Calculated properties

Q: What does AM05 give for NiO (R-3m)?
A: The largest spin moment on one atom is 1.243 μB.
In experiments on it, the ordered moment is 2 μB (rhombohedral, for Ni, neutron diffraction).

Task: estimate the PBEsol result for Sr2ScTaO6 (C2/c) ((001) in-plane biaxial strain of +1.5%).
Answer: volume 13.2 Å³ per atom

Task: estimate the rev-vdW-DF2 result for GeBi4Te7 (P-3m1) (+2% biaxial strain in the (0001) plane) (remark: doubtful: the gap is so narrow that the bands may be inverted).
Answer: mean electron mass 0.11 electron masses
When GeBi4Te7 (P-3m1) is measured, the electron mass is 0.27 m_e (298 K, conductivity mass, strongly degenerate n-type, plasma-edge reflectivity).

Task: estimate the PET-OMat-S (machine-learned potential) result for CoNiGe2Si2 (R-3m) (+2.25% shear, axes [1-100] and [0001]).
Answer: energy relative to the unstrained cell 0.899 meV/atom and shear stress 0.895 GPa

Q: What does PBEsol give for SrAl2HfO6 (R32) (remark: doubtful)?
A: The hole mass (harmonic mean over directions) is 1.942 m_e.

Q: What does SevenNet-0 (machine-learned potential) give for CsCl-type LiAg?
A: The volume is 16.1 Å³ per atom.
Measurements on it find a volume of 15.90 Å³/atom (diffraction).

Task: estimate the PBE result for BiMnO3 (P4mm).
Answer: density of states within about 0.2 eV of the Fermi level 0.153 states/eV per atom, spin polarisation near the Fermi level 81.85 % and largest spin moment on one atom 3.203 μB
Measurements on BiMnO3 (monoclinic perovskite, C2) find an ordered moment of 3.2 μB (for Mn, 20 K, neutron powder diffraction).

Task: estimate the PBEsol result for MgCo2O3 (Imm2) (remark: not the ground state).
Answer: largest spin moment on one atom 2.513 μB